Calculated properties

* rubidium iron molybdate [No. 164], -3% uniaxial deformation along [1-100]: PET-OMat-S (machine-learned potential) average volume per atom 18.3 Å3/atom
* Li3TaSe2Te2 [No. 9]: PBEsol (remark: doubtful) electron effective mass m* 1.34 mₑ
* Fe3Co2Ni [No. 65]: revPBE average DOS within approximately ±0.2 eV of the Fermi level 0.982 states/eV per atom, degree of spin polarisation around EF -72.18 %, largest atomic spin magnetic moment 2.816 μB
* potassium tritelluride [No. 62]: PBEsol average volume per atom 36.5 Å3/atom [measured: volume = 38.32 Å³/atom (diffraction)]
* zincblende aluminum phosphide: HSE06@PBE calculated energy gap 2.29 eV [measured: band gap = 2.45 eV (300 K, indirect)]
* Sb2FeGaO6 [No. 146], -4.5% isotropic strain within the (0001) plane: PBE average volume per atom 12.3 Å3/atom
* In3AlGaP5 [No. 8]: HSE06@PBE calculated smallest valence-to-conduction band gap at the same k-point 1.980 eV
* Zr2Ti2Hf3Si5 [C2], at 4.5 GPa: PBEsol average DOS within approximately ±0.4 eV of the Fermi level 0.686 states/eV per atom